Calculated properties

* Y8C3NS4 [R-3m], Cl(S) center (site 2 of 2), 1-in-8 replacement: DFT-r2SCAN mean density of states in a window of roughly ±0.4 eV centred on E_F 0.184 states/eV per atom
* Tl2PdClBr3 [Amm2]: optB88-vdW electron effective mass m* 0.68 m_e
* SrPdRuGe2 [I-4m2], (1 0 0) facet, film 4.2 angstroms in thickness: DFT-r2SCAN average nearest-neighbor distance ⟨d_NN⟩ 2.548 Å, film thickness measured between the outermost atomic centers 2.876 Å, smallest interatomic separation 2.387 Å
* Ba3Au4 [R-3], neutral Au vacancy (site 3 of 3), 28-atom cell, Au-rich: rev-vdW-DF2 (remark: doubtful: it includes the strain energy of another functional's geometry) energy of formation 1.04 eV
* RaCuB2O5 [C2]: RS-DDH theoretical ε(lowest unoccupied) − ε(highest occupied) 4.575 eV, maximum local spin moment 0.741 Bohr magnetons
* Hf2Zr3TiN6 [C2/m], Ta substituting for Hf, 1 in 6: SOGGA (remark: doubtful: it includes the strain energy of another functional's geometry) energy of substitution 1.55 eV
* MgHgS2 [Cm]: DFT-PBEsol theoretical smallest direct gap 1.355 eV
* ferrous pyrophosphate (Fe2P2O7) [C2/m]: DFT-r2SCAN length of lattice vector a 6.528 Å, unit-cell parameter b 8.018 Å, cell parameter along the c axis 4.701 Å, ρ 3.931 g/cm3, average nearest-neighbor distance ⟨d_NN⟩ 1.620 Å, β (conventional cell) 101.3 deg
* Mn2FeRuNi2Ga2 [P-4m2]: HISS net spin moment 1.53 μ_B/atom
* TaNbW6 [P4/mmm], neutral Ta(Nb) center, cell size N_atoms = 32: r2SCAN+rVV10 mean density of states in a window of roughly ±0.4 eV centred on E_F 0.382 states/eV per atom
* ST12 silicon: DFT-PBEsol cell volume per atom 17.9 Å^3/atom; vs lab value: Si (Fd-3m): volume = 20.02 Å³/atom (298 K, diffraction)
* NbWSi3C5 [P3m1], neutral v(Nb) center, pure-element reservoirs, 40-atom supercell: r2SCAN+SOC energy of formation 3.58 eV
* TlMnSbI6 [P312], neutral H(i) center, cell size N_atoms = 27: HSE06+SOC theoretical largest spacing between adjacent energy levels near the Fermi level 2.215 eV, theoretical ε(lowest unoccupied) − ε(highest occupied) 2.215 eV, net spin magnetization integrated over the cell 14 Bohr magnetons, maximum local spin moment 4.540 Bohr magnetons, maximum on-site orbital magnetic moment (absolute value) 0.017 Bohr magnetons
* Fe3Al2B2 [Cmmm], (110) surface, 14.2 Å film: HISS (remark: doubtful) workfunction 4.35 eV
* Nb4V2Mo3 [P-3m1], (11-20) facet, film 4.5 angstroms in thickness: DFT-r2SCAN workfunction 4.47 eV
* TiPd2Au4 [C2/m], Mo(Ti) center, 1-in-4 replacement: DFT-PBEsol mean density of states in a window of roughly ±0.4 eV centred on E_F 0.486 states/eV per atom
* LaCoC [P42/mmc], Sr(La) center, 1-in-8 replacement: DFT-HSE06 (remark: doubtful: it includes the strain energy of another functional's geometry) energy of substitution 1.55 eV
* Sc4Au3Sn [R-3m], (10-10) facet, film 6.9 angstroms in thickness: DFT-PBEsol workfunction 3.56 eV
* Ag2CdSnSTe3 [Cm], Zn(Cd) center, 1-in-4 replacement: HISS (remark: doubtful) theoretical largest spacing between adjacent energy levels near the Fermi level 0.961 eV
* MgZn5S4Se2 [Cm], Ga(Zn) center (site 4 of 5), 1-in-10 replacement: mBJ theoretical largest spacing between adjacent energy levels near the Fermi level 2.533 eV, theoretical ε(lowest unoccupied) − ε(highest occupied) 0.000 eV
* TaTi2Si3 [P2/m], (1 0 0) facet, film 8.4 angstroms in thickness: DFT-r2SCAN specific surface energy 1.86 J/m2
* KCuSe [P63/mmc]: DFT-r2SCAN length of lattice vector a 4.157 Å, cell parameter along the c axis 9.654 Å; vs lab value: a = 4.18, c = 9.54 Å (diffraction)
* Sc3S2 [R-3c]: DFT-PBEsol (remark: without LO-TO splitting) maximum zone-center phonon frequency (no LO-TO splitting) 381 cm⁻¹
* Co3Cu3Al8 [P-1]: SOGGA11 mean density of states in a window of roughly ±0.4 eV centred on E_F 0.385 states/eV per atom